DFT results

orthorhombic TiMo3 (#71); EAM (force field); volume: 16.0 Å3/atom
WPd3 (P63/mmc); DFT-HSE06; volume: 14.7 Å3/atom
TiCu2Ga (P63/mmc); SevenNet-l3i5 (machine-learned potential); elastic tensor component C44: 30.52 GPa; Poisson's ratio νH in the Hill approximation: 0.386; longitudinal sound velocity vl (polycrystalline): 4.878 km/s; polycrystalline shear wave velocity: 2.105 km/s; elastic Debye temperature θD: 292.6 K
rhombohedral BeZn4S3Se2 (#160); vdW-DF2; electron effective mass: 0.13 m₀
tetragonal CsRbLi2Se2 (#99); r2SCAN+D3(BJ)-ATM; harmonic mean of the directional hole effective masses: 0.965 m₀
hexagonal Sc3IrGa5 (#189); DFT-r2SCAN; electrical resistivity at 300 K: 26.8 μΩ cm
Y2CuSn (P4/mmm); DFT-PBEsol; bulk resistivity × MFP, directional mean: 15.16 10⁻¹⁶ Ω m²; resistivity–mean free path product in the basal plane: 13.99 10⁻¹⁶ Ω m²; out-of-plane (c-axis) ρλ product: 18.20 10⁻¹⁶ Ω m²; Poisson's ratio νH in the Hill approximation: 0.326; longitudinal sound velocity vl (polycrystalline): 4.121 km/s; polycrystalline shear wave velocity: 2.095 km/s
tetragonal NiAuAgIn (#119); r2SCAN+rVV10; volume: 16.1 Å3/atom
monoclinic SnS2 (#14); HSE06+D3(BJ) (remark: without LO-TO splitting); highest phonon wavenumber at q = 0 (without LO–TO splitting): 400 cm⁻¹; vs experimental value: SnS2 (P-3m1): highest zone-centre phonon = 339 cm⁻¹ (single crystal, room-temperature far-infrared reflectivity)
wurtzite BeSe; DFT-PBEsol; volume: 17.0 Å3/atom
tetragonal ZnIn2SiP4 (#121); DFT-PBEsol; formation enthalpy: -0.24 eV per atom
InGaN2 (R-3m), at 6 GPa; DFT-r2SCAN; unit-cell edge length a: 3.115 Å; c-axis lattice parameter: 15.34 Å; theoretical density: 8.214 g/cc; avg. NN distance rNN: 2.174 Å; shortest In–X distance (X in the first shell): 2.279 Å; longest In bond length in the first coordination shell: 2.279 Å
MnFeZn4 (P4/mmm), +0.8% uniaxial strain along [100]; HISS; computed Eg: 0.00 eV
tetragonal BeHgSn2As4 (#121); DFT-r2SCAN (remark: doubtful: the gap is so narrow that the bands may be crossed or inverted); computed Eg: 0.11 eV
B2PAs (P-4m2), -0.75% biaxial strain in the (100) plane; DFT-PBEsol; total energy per atom referenced to zero strain: 1.772 meV per atom; mean in-plane stress (negative in compression): -3.062 GPa
trigonal Tl2ZrF6 (#164); DFT-PBEsol; volume: 17.3 Å3/atom